First-principles data

tetragonal Lu-In-Al compound LuIn$_{2}$Al (P4/mmm, No. 123) / HSE (remark: without LO-TO splitting) / ω$_{max}$(Γ) 213 cm^-1
rhombohedral Cs-Be-Bi compound Cs$_{4}$BeBi$_{2}$ (R-3m, No. 166) / GGA-PBEsol (remark: without LO-TO splitting) / ω$_{max}$(Γ) 649 cm^-1
orthorhombic scandium niobium oxide (ScNbO$_{4}$) (Cmc2$_{1}$, No. 36) / r²SCAN (remark: without LO-TO splitting) / ω$_{max}$(Γ) 949 cm^-1
tetragonal tantalum nickel silicide (TaNi$_{2}$Si$_{2}$) (I4/mmm, No. 139) / HSE (remark: without LO-TO splitting) / ω$_{max}$(Γ) 564 cm^-1
tetragonal Cu-Co-Al compound CuCo$_{2}$Al$_{3}$ (P4/mmm, No. 123), using the AgCo$_{2}$Al$_{3}$ cell parameters / HSE (remark: without LO-TO splitting) / ω$_{max}$(Γ) 370 cm^-1
rhombohedral yttrium molybdenum oxide (Y$_{6}$MoO$_{12}$) (R-3, No. 148), under +1.5% shear between [11-20] and [1-100] / GGA-PBEsol (remark: without LO-TO splitting) / ω$_{max}$(Γ) 748 cm^-1
K2AgOBr (P4/mmm) / GGA-PBEsol (remark: without LO-TO splitting) / ω$_{max}$(Γ) 627 cm^-1
orthorhombic CuGeO3 (Pmma), -0.5% uniaxial strain along [010] / CHGNet 0.3.0+D3(BJ) (machine-learned potential) (remark: not the ground state; without LO-TO splitting) / ω$_{max}$(Γ) 685 cm^-1; vs experiment: unstrained CuGeO3 (Pmma): highest zone-centre phonon 879 cm⁻¹ (Raman scattering)
tetragonal Nb-V-Au compound NbVAu$_{2}$ (P4/mmm, No. 123), (110)-plane biaxial strain: +0.75% / HSE (remark: without LO-TO splitting) / ω$_{max}$(Γ) 204 cm^-1
rhombohedral SrB$_{2}$PtO$_{6}$ (R-3, No. 148), at a pressure of 2 GPa / GGA-PBEsol (remark: without LO-TO splitting) / ω$_{max}$(Γ) 1275 cm^-1
orthorhombic lead iridium oxide (Pb$_{2}$IrO$_{3}$) (Immm, No. 71) / SevenNet-0 (machine-learned potential) (remark: without LO-TO splitting) / ω$_{max}$(Γ) 518 cm^-1
orthorhombic magnesium mercury cadmium sulfide (MgHgCdS$_{3}$) (Imm2, No. 44) / r²SCAN (remark: without LO-TO splitting) / ω$_{max}$(Γ) 346 cm^-1
tetragonal tantalum ruthenium germanide (TaRu$_{3}$Ge$_{2}$) (P4/mmm, No. 123) / HSEsol (remark: without LO-TO splitting) / ω$_{max}$(Γ) 256 cm^-1
BaMg2O3 (Immm), at 2 GPa / r²SCAN (remark: without LO-TO splitting) / ω$_{max}$(Γ) 544 cm^-1
delta′-NbN (P6$_{3}$/mmc, No. 194), (11-20) biaxial strain, ε$_{∥}$ = +1%, ε$_{⊥}$ = 0 / r²SCAN (remark: without LO-TO splitting) / ω$_{max}$(Γ) 642 cm^-1
triclinic LiCdBO$_{3}$ (P-1, No. 2) / GGA-PBEsol (remark: without LO-TO splitting) / ω$_{max}$(Γ) 1249 cm^-1
HfTi2Al4 (I4/mmm) / PET-MAD-S 1.6 (machine-learned potential) (remark: without LO-TO splitting) / ω$_{max}$(Γ) 417 cm^-1
tetragonal lanthanum indium oxide (La$_{3}$InO) (P4/mmm, No. 123) / HSE (remark: without LO-TO splitting) / ω$_{max}$(Γ) 318 cm^-1
orthorhombic Zr-Ag compound ZrAg$_{5}$ (Cmmm, No. 65) / EAM (force field) (remark: without LO-TO splitting) / ω$_{max}$(Γ) 196 cm^-1
tetragonal magnesium silver phosphide (MgAgP) (P4/nmm, No. 129) / GGA-PBEsol (remark: without LO-TO splitting) / ω$_{max}$(Γ) 330 cm^-1
trigonal barium magnesium fluoride (Ba$_{2}$MgF$_{6}$) (P-3m1, No. 164) / r²SCAN+D4 (remark: without LO-TO splitting) / ω$_{max}$(Γ) 458 cm^-1
rhombohedral Ag-Cd-Ga compound AgCd$_{2}$Ga (R3m, No. 160), using the AgZn$_{2}$Ga cell parameters / GGA-PBEsol (remark: without LO-TO splitting) / ω$_{max}$(Γ) 260 cm^-1
Ta3In (P4/mmm), +1.2% biaxial strain in the (100) plane / GGA-PBEsol (remark: without LO-TO splitting) / ω$_{max}$(Γ) 181 cm^-1
monoclinic ordered Hg$_{0.25}$Zn$_{0.5}$Cd$_{0.25}$S$_{0.25}$Se$_{0.75}$ (Cm, No. 8), (001)-plane biaxial strain: -1.5% / PET-OMat-S (machine-learned potential) (remark: without LO-TO splitting) / ω$_{max}$(Γ) 261 cm^-1
Mg2Cd2HgTe5 (R3m), -1.2% biaxial strain in the (0001) plane / r²SCAN (remark: without LO-TO splitting) / ω$_{max}$(Γ) 277 cm^-1
trigonal thallium magnesium indium chloride (TlMgInCl$_{6}$) (P312, No. 149) / r²SCAN (remark: without LO-TO splitting) / ω$_{max}$(Γ) 288 cm^-1
tetragonal zirconium nickel aluminum antimonide (Zr$_{2}$Ni$_{2}$AlSb) (I-42d, No. 122) / PET-OMat-S (machine-learned potential) (remark: without LO-TO splitting) / ω$_{max}$(Γ) 310 cm^-1
Ba2LiAuO4 (P4/mmm) / CAM-B3LYP (remark: without LO-TO splitting) / ω$_{max}$(Γ) 608 cm^-1
cubic Ni-Ru compound NiRu (Pm-3m, No. 221), using the NiMn cell parameters / r²SCAN (remark: without LO-TO splitting) / ω$_{max}$(Γ) 211 cm^-1
hexagonal titanium sulfide (TiS$_{2}$) (P6$_{3}$mc, No. 186) / vdW-DF3-opt2 (remark: without LO-TO splitting) / ω$_{max}$(Γ) 386 cm^-1
tetragonal Nb-Pt-Al compound NbPtAl$_{2}$ (P4/mmm, No. 123) / HSE (remark: without LO-TO splitting) / ω$_{max}$(Γ) 344 cm^-1
monoclinic AgSbS (C2/m, No. 12), at a pressure of 1.5 GPa / r²SCAN (remark: without LO-TO splitting) / ω$_{max}$(Γ) 295 cm^-1